Computed values

B1 GaSb
functional: PBE+D3(BJ)
ΔEf: 0.02 eV per atom
lab value: GaSb (F-43m): formation enthalpy = -41.9 kJ/mol

Cs2NaLaCl6 (space group P4/mmm), under 8 GPa pressure
functional: r2SCAN
volumetric strain: -19.58 %

Pb3SeO6 (space group Cmcm)
functional: rev-vdW-DF2
lattice parameter a: 10.60 Å
b: 12.28 Å
unit-cell parameter c: 5.954 Å
crystallographic density Dx: 6.830 g/cm³
⟨dNN⟩: 1.989 Å

MoC (space group P6_3/mmc)
functional: PET-MAD-S 1.6 (machine-learned potential)
total energy with respect to the P3m1 structure: -245.0 meV/atom

GaAlPSb (space group Cm)
functional: PBE+D3(BJ)
conduction-band effective mass: 0.11 m0

MgGeO2 (space group P4mm)
functional: HSE06@PBE
theoretical band gap: 2.04 eV

CrFe3Si4 (space group R3)
functional: PBEsol
crystallographic density Dx: 6.280 g/cm³
⟨dNN⟩: 2.262 Å
lattice parameter a: 6.272 Å
unit-cell parameter c: 7.728 Å
mean distance between the iron site and the 13 closest atoms: 2.542 Å

Li2Ba2PAs (space group Pmm2)
functional: PET-MAD-S 1.6 (machine-learned potential)
lowest zone-centre optic mode frequency (negative when imaginary): 62.07 1/cm

NbSSe, 2D form
functional: PBE
remark: doubtful
work function Φ: 5.83 eV

Cd3P2 (space group P-3m1)
functional: PBEsol
average volume per atom: 20.8 Å³/atom
lab value: Cd3P2 (Pn-3m): volume = 22.25 Å³/atom (diffraction)

PbSn (space group I-4m2)
functional: PW91
electronic density of states near the Fermi level (within about 0.2 eV): 0.586 states/eV per atom
average Fermi velocity: 11.48 10⁵ m/s

BaSnF6 (space group R-3)
functional: SevenNet-l3i5 (machine-learned potential)
average volume per atom: 21.7 Å³/atom

GaAl2B3N6 (space group P3m1)
functional: PBEsol
conduction-band effective mass: 0.59 m0

Cr3Co3Ir2 (space group P-6m2)
functional: r2SCAN+rVV10
average volume per atom: 11.4 Å³/atom

Hf3ZrO8 (space group Cmmm)
functional: PBE
theoretical minimum vertical band gap: 3.462 eV

LaLuAl2O6 (space group R32)
functional: PBE
conduction-band effective mass: 1.67 m0

HfTiSi2 (space group P2_1/m)
functional: PET-OMat-S (machine-learned potential)
average volume per atom: 16.1 Å³/atom

MgZn5O6 (space group P3m1), -1% uniaxial strain along [1-100]
functional: HSE06@PBE
theoretical band gap: 2.79 eV

Ru4Pt2NiAl7 (space group P4mm), at 4 GPa
functional: r2SCAN
volumetric strain: -1.807 %

alpha-NaS, +2% [11-20] uniaxial strain
functional: PBEsol
lattice parameter a: 7.585 Å
unit-cell parameter c: 5.257 Å
crystallographic density Dx: 2.066 g/cm³
⟨dNN⟩: 2.504 Å
minimum first-shell coordination distance d_min of Na: 2.832 Å
largest Na–ligand distance in the first coordination shell: 2.937 Å
lab value: unstrained NaS (α, Na2O2 type, P-62m): density = 2.01 g/cm³; unstrained NaS (P-62m): a = 7.629, c = 5.394 Å (X-ray rotation and powder photographs)

NaCdSb (space group P4/nmm)
functional: PET-OMAD-S (machine-learned potential)
average volume per atom: 27.0 Å³/atom

Ga5AlN6 (space group R3)
functional: LDA
conduction-band effective mass: 0.20 m0

Zr3Mn8Si (space group P3m1), -1.2% [0001] uniaxial strain
functional: PBEsol
average lateral strain: 0.410 %

Sr2GeMnO6 (space group P-3m1), under 4.5 GPa pressure
functional: PBEsol
remark: not the ground state
magnetization M: 0.30 μB/atom

BNO4 (space group P2_1), under 15 GPa pressure
functional: PBEsol
average volume per atom: 7.5 Å³/atom

Sn2Ge5Si (space group P3m1), applied [0001]–[11-20] shear of +1.2%
functional: PBE
theoretical band gap: 0.00 eV

GeTiO4 (space group F-43m)
functional: PBE
average high-frequency dielectric constant: 2.655
long-wavelength refractive index n∞ averaged over polarisation directions: 1.629
extraordinary minus ordinary refractive index: 0.000

Mg2InAlO5 (space group P6_3/mmc)
functional: MACE-MPA-0 (machine-learned potential)
arithmetic mean of the Voigt and Reuss shear moduli: 55.84 GPa
isotropic Young's modulus in the Voigt–Reuss–Hill (VRH) scheme: 148.3 GPa
elastic constant C11: 217.6 GPa
elastic constant C12: 115.7 GPa
elastic constant C13: 93.43 GPa
elastic constant C33: 257.1 GPa

TaNbN (space group P3m1)
functional: PBEsol
electronic density of states near the Fermi level (within about 0.2 eV): 0.380 states/eV per atom
average Fermi velocity: 6.367 10⁵ m/s

Hg2STe (space group P3m1), +1% biaxial strain in the (0001) plane
functional: Stillinger-Weber (force field)
remark: without LO-TO splitting
highest optical phonon frequency at Γ: 325 1/cm

CsO3Cl (space group Pnma)
functional: r2SCAN
theoretical minimum vertical band gap: 6.069 eV

NbN (space group Fm-3m), cell parameters taken from ZrN
functional: MACE-MPA-0 (machine-learned potential)
bulk modulus B0: 155 GPa
lab value: NbN (Fm-3m): bulk modulus = 319 GPa (on a polycrystal)